Comparing methods with experiment: bulk modulus

DyNi2B2C (I4/mmm). Calculations give 197 GPa with r2SCAN meta-GGA. Measurements give 200 GPa.

TlClO4 (Pnma). Calculations give 20.9 GPa with r2SCAN meta-GGA. Measurements give 18 GPa.

Ag3Co(CN)6 (P-31m). Calculations give 25.2 GPa with r2SCAN meta-GGA. In the lab it is 6.5 GPa.

cubic FeGe. Calculations give 188 GPa with DFT (PBEsol) and 106 GPa with r2SCAN meta-GGA. In the lab it is 135 GPa (cubic B20, 230 K, high-pressure synchrotron powder diffraction), 130 GPa (cubic B20, 295 K, high-pressure synchrotron powder diffraction) and 147 GPa (cubic B20, 82 K, high-pressure synchrotron powder diffraction).

alpha-LiFePO4. Calculations give 105 GPa with r2SCAN+rVV10 and 100 GPa with r2SCAN+U. Measurements give 99 GPa (olivine, powder, 300 K, equation of state from X-ray diffraction) and 106 GPa (olivine, powder, equation of state).

gamma-Sn3N4. Calculations give 180.9 GPa with DFT-LDA, 187 GPa with r2SCAN meta-GGA, 199 GPa with PBE0, 159.1 GPa with DFT (PBE) and 176.7 GPa with DFT (PBEsol). Experiment gives 149 GPa (γ, spinel, equation of state) and 158 GPa (powder, high-pressure X-ray diffraction in argon).

barringerite (Fe2P). Calculations give 219 GPa with DFT (PBE), 278 GPa with DFT-LDA, 237 GPa with DFT (PBEsol), 114 GPa with PBE0 and 111 GPa with HSE06 hybrid DFT. Measurements give 165 GPa (powder).

Ag (Fm-3m). Calculations give 138.6 GPa with DFT-LDA, 119.3 GPa with DFT (PBEsol), 86.7 GPa with HSE06 hybrid DFT, 91.43 GPa with DFT (PBE) and 89.1 GPa with PBE0. In the lab it is 100 GPa (fcc, commercial purity), 100.7 GPa (fcc), 103.6 GPa (fcc, 298 K) and 102 GPa (cubic, 298 K, adiabatic).